| compound | symmetry | case | theory | result | experiment |
|---|---|---|---|---|---|
| Ti2WTaN4 | P3m1 | - | PBEsol | length of lattice vector a 2.878 Å; lattice parameter c 22.14 Å; mass per unit volume 10.80 g/cm³; average nearest-neighbor distance 2.152 Å; minimum first-shell distance around Ta 2.198 Å; first-shell Ta bond distance (max.) 2.222 Å | - |
| cesium platinide | P6_3/mmc | - | PBE | length of lattice vector a 5.846 Å; lattice parameter c 8.238 Å; mass per unit volume 6.278 g/cm³; average nearest-neighbor distance 3.568 Å | a = 5.676, c = 9.471 Å (single crystal, 293 K, single-crystal X-ray diffraction) |
| LaBi2 | Cmce | +2% biaxial strain in the (010) plane | PBEsol | length of lattice vector a 6.684 Å; lattice parameter b 6.394 Å; lattice parameter c 18.41 Å; mass per unit volume 9.400 g/cm³; average nearest-neighbor distance 3.177 Å; minimum first-shell distance around La 3.254 Å | - |
| AlInMnNi | P4/mmm | - | PBE | length of lattice vector a 2.925 Å; lattice parameter c 13.65 Å; mass per unit volume 7.261 g/cm³; average nearest-neighbor distance 2.624 Å; minimum first-shell distance around Mn 2.627 Å; first-shell Mn bond distance (max.) 3.056 Å | - |
| Sc4Te2Se | R-3m | biaxial ε∥ = -3%, (0001) plane | PBEsol | length of lattice vector a 3.709 Å; lattice parameter c 40.06 Å; mass per unit volume 5.364 g/cm³; average nearest-neighbor distance 2.795 Å; minimum first-shell distance around Sc 2.657 Å; first-shell Sc bond distance (max.) 3.213 Å | - |
| ZnPd2Gd4Ca | I4/mcm | - | PBE+U | length of lattice vector a 7.803 Å; lattice parameter c 13.79 Å | - |
| ordered Hf0.5Ti0.5Si | Pmmm | - | PBEsol | length of lattice vector a 3.744 Å; lattice parameter b 3.843 Å; lattice parameter c 4.320 Å; mass per unit volume 7.548 g/cm³; average nearest-neighbor distance 2.682 Å | - |
| trigonal Te | P3221 | - | PBE | length of lattice vector a 4.505 Å; lattice parameter c 5.958 Å; mass per unit volume 6.071 g/cm³; average nearest-neighbor distance 2.896 Å | a = 4.46, c = 5.95 Å (trigonal), density = 6.25 g/cm³ (hexagonal chains, 298 K) |
| Pt3Cs2S2Se2 | Fmm2 | +3% strain applied along the [100] axis | PBEsol | length of lattice vector a 6.703 Å; lattice parameter b 10.94 Å; lattice parameter c 13.61 Å; mass per unit volume 7.143 g/cm³; average nearest-neighbor distance 2.660 Å; minimum first-shell distance around Pt 2.342 Å | - |
| BiCuLi2 | Fm-3m | at 16 GPa | PBEsol | length of lattice vector a 5.960 Å; mass per unit volume 8.988 g/cm³; average nearest-neighbor distance 2.581 Å; minimum first-shell distance around Li 2.581 Å; first-shell Li bond distance (max.) 2.581 Å; volume strain εV -19.47 % | - |
| Zr2WTaSi4 | Pmmm | at 2.5 GPa | PBEsol | length of lattice vector a 3.630 Å; lattice parameter b 4.607 Å; lattice parameter c 7.570 Å; mass per unit volume 8.650 g/cm³; average nearest-neighbor distance 2.593 Å; mean bond length between the W site and its 4 nearest neighbours 2.554 Å | - |
| GaInCu2S4 | I-4 | biaxial ε∥ = -0.5%, (001) plane | PBE | length of lattice vector a 5.444 Å; lattice parameter c 11.02 Å; mass per unit volume 4.473 g/cm³; average nearest-neighbor distance 2.342 Å; minimum first-shell distance around Cu 2.315 Å; first-shell Cu bond distance (max.) 2.330 Å | - |